Calculated properties

- hexagonal Hg3Ni2Zr [P6/mmm, no. 191]: HSE03 (remark: without LO-TO splitting) highest Γ-point phonon frequency 255 1/cm
- K2SeS [P63mc], +4.5% biaxial strain in the (0001) plane: LDA volume 30.1 A^3/atom
- tetragonal MgSc2Si2 [P4/mbm, no. 127]: LDA (remark: doubtful) density of states within about 0.2 eV of the Fermi energy 0.383 states/eV per atom
- orthorhombic CdInScSe3 [Cmcm, no. 63]: r2SCAN (remark: doubtful: this method may have relaxed the cell to another structure than the given one) K_0 23 GPa
- tetragonal BiMoSb [I4/mmm, no. 139], +1.5% biaxial strain in the (001) plane, other dimensions held: N12 density of states within about 0.2 eV of the Fermi energy 0.581 states/eV per atom
- HfAg5 [P4/mmm], -1% biaxial strain in the (001) plane: optB88-vdW density of states within about 0.2 eV of the Fermi energy 0.532 states/eV per atom, energy relative to the unstrained structure 0.830 meV/atom, mean biaxial stress (tension positive) -0.906 GPa
- Cd2SnO4 [Pbam]: optB88-vdW calculated VBM–CBM gap 0.60 eV
- HfNbTa2Ge2 [Cmcm], at 2.5 GPa: r2SCAN (remark: without LO-TO splitting) highest Γ-point phonon frequency 274 1/cm
- hexagonal nitrogen [P63/mmc, no. 194], +4.5% uniaxial strain along [11-20]: BEEF-vdW volume 22.2 A^3/atom
- Cd3Sc3As3SeS2 [Cm]: BEEF-vdW volume 28.5 A^3/atom
- AuPS2 [Cm]: r2SCAN+D4 calculated VBM–CBM gap 0.66 eV
- rhombohedral AsGaPTl [R3m, no. 160], on the lattice of InGaPAs: r2SCAN calculated VBM–CBM gap 0.00 eV
- cubic GeIrMgRu [F-43m, no. 216]: r2SCAN electron-phonon coupling strength λ 0.146, mean free path l_e of conduction electrons at room temperature 29.34 nm
- 2H-tin disulfide [P-3m1, no. 164], +1.5% shear strain between [1-100] and [0001]: HSE06+D3(BJ) calculated minimum direct energy gap 2.852 eV, energy relative to the unstrained structure 0.200 meV/atom, τ 0.197 GPa [observed: unstrained SnS2 (P-3m1): smallest direct gap = 2.88 eV (optical measurement)]
- monoclinic ordered Ga0.25In0.75As0.5P0.25Sb0.25 [Cm, no. 8]: PET-OMat-S (machine-learned potential) Debye temperature from elastic constants 245.5 K
- Ca2Rh3As [R-3m]: HSE06 (remark: without LO-TO splitting) highest Γ-point phonon frequency 269 1/cm
- tetragonal Mg2OSc2Si2 [I4/mmm, no. 139]: PBEsol volume 17.7 A^3/atom
- monoclinic Ag2SSiSrTe3 [Cm, no. 8]: PBEsol (remark: doubtful: two programs disagree under PBEsol) conduction-band effective mass 0.16 mₑ
- tetragonal LaMg3Sc2 [P4/mmm, no. 123]: r2SCAN+SOC calculated VBM–CBM gap 0.00 eV
- cubic GaMg3O [Pm-3m, no. 221]: SevenNet-l3i5 (machine-learned potential) shear modulus (VRH average) 32.70 GPa, E_VRH 86.65 GPa, second-order elastic constant C11 117.8 GPa, second-order elastic constant C12 64.88 GPa, second-order elastic constant C44 37.67 GPa, isotropic Poisson ratio (VRH) 0.325
- monoclinic AuBaF6K [C2, no. 5], on the lattice of BaAgAuF6: HSE06 (remark: doubtful: this method may have relaxed the cell to another structure than the given one) calculated minimum direct energy gap 3.595 eV
- tetragonal diindium pentatelluride [I4/m, no. 87], -4.5% biaxial strain in the (001) plane: LDA volume 30.5 A^3/atom [observed: unstrained In2Te5 (C2/c): volume = 35.19 Å³/atom (diffraction)]
- tetragonal Mn3NPt [P-4m2, no. 115]: PBEsol K_0 180 GPa
- trigonal CMo2 [P-3m1, no. 164], -0.75% biaxial strain in the (10-10) plane: r2SCAN volume 12.4 A^3/atom